Bi4SeTe5, sheet, +1.2% uniaxial strain in its plane, at right angles to a shortest lattice vector
functional: HSE06@PBE
calculated smallest direct gap: 1.697 eV

Pt2NCl in P-4m2, +1.6% equibiaxial strain in (001)
functional: DFT (PBEsol)
lowest zone-center optical phonon frequency (negative if imaginary): 102.4 cm^-1

AlScLa2O6 in I4/m
functional: DFT (PBE)
CBM effective mass: 0.68 m₀

SnHfSe4 in P3m1, under 1.5 GPa
functional: PBE+D3(BJ)
mean atomic volume: 24.2 Å³/atom

Cr3WMo2N6 in Cm
functional: DFT (PBEsol)
length of lattice vector a: 11.79 angstrom
unit cell dimension b: 2.763 angstrom
c-axis length: 7.237 angstrom
theoretical density: 9.525 g/cm³
average nearest-neighbor distance: 2.041 angstrom
cell angle beta (conventional cell): 114.5 deg

SiPd in I-4m2
functional: DFT (PBEsol)
mean atomic volume: 15.2 Å³/atom
experiment: SiPd (Pnma): volume 14.51 Å³/atom (diffraction)

ordered In0.5Ga0.5P0.5Sb0.5 in R3m, applied [0001]–[1-100] shear of +6.75%
functional: DFT (PBE)
DOS within ~0.2 eV of EF: 0.162 states/eV per atom
average band velocity magnitude at EF: 3.602 10⁵ m/s
E(ε) − E(0): 8.653 meV/atom
tangential stress: 1.418 GPa

cubic perovskite calcium titanium trioxide, under 16 GPa
functional: GW (G0W0@PBE)
calculated band-gap energy: 3.55 eV
experiment: CaTiO3 (Pnma) at ambient pressure: band gap 3.6 eV (approximate)

Cs2PNO6 in Pm, -1% equibiaxial strain in (100)
functional: WC
CBM effective mass: 1.14 m₀

LaYTe3 in P3m1
functional: SCAN
remark: doubtful: it includes the strain energy of another functional's geometry
formation energy per atom: -1.52 eV per atom

Pb2Os2Ho in I4/mmm, lattice fixed to that of HoOs2Sn2
functional: DFT (PBEsol)
DOS within ~0.2 eV of EF: 1.444 states/eV per atom
spin polarisation in the vicinity of the Fermi level: -50.39 %
largest local magnetic moment (spin contribution): 3.521 Bohr magnetons

Sc4GeO8 in C2/m
functional: MACE-MPA-0 (machine-learned potential)
lowest zone-center optical phonon frequency (negative if imaginary): 96.02 cm^-1

Cr2Ca2O5 in Pbam, -2% equibiaxial strain in (001)
functional: hybrid DFT (HSE06)
remark: not the ground state
largest local magnetic moment (spin contribution): 2.829 Bohr magnetons

Ni2CoSi6 in Immm, -0.8% equibiaxial strain in (001)
functional: GFN1-xTB (tight binding)
E(ε) − E(0): 0.683 meV/atom
mean in-plane stress σ∥ (positive = tensile): -1.219 GPa

body-centered cubic elemental ruthenium
functional: DFT (PBE)
calculated band-gap energy: 0.00 eV
experiment: Ru (hexagonal, P63/mmc): band gap 0 eV (a metal, no gap)

Pt3Co3FeMn in R-3m
functional: WC
formation energy per atom: -0.08 eV per atom

SnSi5 in P3m1, on the lattice of GeSi5
functional: DFT (PBEsol)
elastic modulus C33: 199.1 GPa
elastic modulus C44: 42.52 GPa

SnGe7Si4 in Cm
functional: PET-OMat-S (machine-learned potential)
lowest zone-center optical phonon frequency (negative if imaginary): 55.95 cm^-1

Zn3Na2GeAs4 in C222
functional: PET-OMat-S (machine-learned potential)
remark: without LO-TO splitting
top zone-centre optical mode: 234 cm^-1

WTiC2 in P3m1, on the lattice of WSiC2
functional: SCAN
DOS within ~0.2 eV of EF: 0.580 states/eV per atom
average band velocity magnitude at EF: 3.610 10⁵ m/s

monoclinic yttrium sesquioxide
functional: DFT (PBEsol)
formation energy per atom: -3.63 eV per atom
experiment: Y2O3 (Ia-3): formation enthalpy -1905.3 kJ/mol, or -3.9494 eV/atom (298 K)

Sn2FeMn5 in Amm2, +2.4% equibiaxial strain in (010)
functional: DFT (r2SCAN)
DOS within ~0.2 eV of EF: 0.832 states/eV per atom
spin polarisation in the vicinity of the Fermi level: -33.00 %
largest local magnetic moment (spin contribution): 3.224 Bohr magnetons

Pb3HfSn2O9 in P4/mmm, at 2.5 GPa
functional: HSE06@PBE
calculated band-gap energy: 3.30 eV

CPb3 in Pm, -2.4% [100] uniaxial strain
functional: DFT (PBE)
DOS within ~0.4 eV of EF: 0.372 states/eV per atom